Computed values

HfTiAl2 [P4/mmm] by PET-MAD-S 1.6 (machine-learned potential) → formation energy per atom -0.43 eV per atom
Au2SbTe [Amm2] by DFT-PBEsol → compression modulus 49 GPa
RbNaZn2Sb2 [P-3m1] by PET-OMat-S (machine-learned potential) → lowest ω_opt(Γ) (< 0 if imaginary) 37.53 cm-1, orientation-averaged phonon thermal conductivity at 300 K 0.921 W m-1 K-1, in-plane (⊥ c) lattice thermal conductivity at 300 K 1.265 W m-1 K-1, lattice contribution to the c-axis thermal conductivity at 300 K 0.233 W m-1 K-1, isotropic average of the lattice thermal conductivity tensor at 300 K in the absence of isotopic disorder 0.928 W m-1 K-1
beta-vanadium pentoxide, +2.4% biaxial strain parallel to (001), zero out-of-plane strain by PET-OMAD-S+D3(BJ) (machine-learned potential) (remark: without LO-TO splitting) → highest optical phonon frequency at Γ 1072 cm-1 [experiment: unstrained V2O5 (P21/m): highest zone-centre phonon = 1017 cm⁻¹ (powder, Raman spectroscopy)]
PdAuCuIn [Pmmm, orthorhombic] by TPSS → formation energy per atom -0.27 eV per atom
Ca4Bi6O13 [Amm2, orthorhombic] by DFT-PBEsol → compression modulus 65 GPa
ordered Mg0.8Zn0.2O [I4/mmm, tetragonal], at a pressure of 6 GPa by PET-OMat-S (machine-learned potential) → orientation-averaged phonon thermal conductivity at 300 K 20.65 W m-1 K-1, in-plane (⊥ c) lattice thermal conductivity at 300 K 23.50 W m-1 K-1, isotropic average of the lattice thermal conductivity tensor at 300 K in the absence of isotopic disorder 21.68 W m-1 K-1
Cd8S6SeTe [R3m], +2% uniaxial strain along [0001] by DFT-PBEsol → theoretical band-gap energy 0.00 eV
HgZn2S3 [R3m] by DFT-PBEsol (remark: doubtful) → static k value 12.2
Cs2RbKCl4 [P2/m] by DFT-PBEsol → static k value 5.9
RhClIBr [C2, monoclinic] by optB88-vdW → Hill shear modulus 10.26 GPa, VRH-averaged elastic modulus E 26.66 GPa, highest zone-center phonon frequency of the computed cell 280.8 cm-1, polycrystalline Poisson's ratio ν (Hill average) 0.299
Li2AgSn [F-43m, cubic] by AM05 → volume per atom 17.1 A^3/atom [experiment: volume = 17.58 Å³/atom (diffraction)]